TaNbC2 (P4/mmm) was studied in DFT (r2SCAN), where its mean atomic volume equals 11 Å^3/atom.

Within CHGNet 0.3.0 (machine-learned potential), B1 ScN is found to have a mean atomic volume of 12 Å^3/atom. Measurements on ScN (Fm-3m) find a volume of 10.94 Å³/atom (diffraction).

CuSbSe₂ (No. 156) was studied in PET-OMAD-S (machine-learned potential), where its mean atomic volume equals 25 Å^3/atom.

Within DFT-LDA, Al₃As₂Sb (No. 156) ((0001) in-plane biaxial strain of +1%) is found to have a mean atomic volume of 25 Å^3/atom.

Within MACE-MPA-0 (machine-learned potential), SrAl₂SnO₆ (No. 155) is found to have a mean atomic volume of 11 Å^3/atom.

BiO2 (P42/mnm) was studied in DFT (PBEsol), where its mean atomic volume equals 15 Å^3/atom. In experiments on BiO2 (P21/m), the volume is 23.80 Å³/atom (298 K, diffraction).

Within DFT (PBE), L12 Pt₃Pb (No. 221) is found to have a mean atomic volume of 18 Å^3/atom. When it is measured, the volume is 16.71 Å³/atom (diffraction).

ordered Sn₀.₅Ge₀.₃Si₀.₂ (No. 8) was studied in PET-MAD-S 1.6 (machine-learned potential), where its mean atomic volume equals 28 Å^3/atom.

PtFeNi₂ (No. 47) was studied in DFT (PBEsol) (remark: not the ground state), where its mean atomic volume equals 12 Å^3/atom.

Within SCAN, ZrBeSi (No. 194) ((112̄0) in-plane biaxial strain of -3%) is found to have a mean atomic volume of 14 Å^3/atom.

HfTa₃C₄ (No. 12) ((100) in-plane biaxial strain of -1%) was studied in DFT (r2SCAN), where its mean atomic volume equals 11 Å^3/atom.

Y₄AsO₄Cl (No. 10) (-0.5% [010] uniaxial strain) was studied in DFT-LDA, where its mean atomic volume equals 16 Å^3/atom.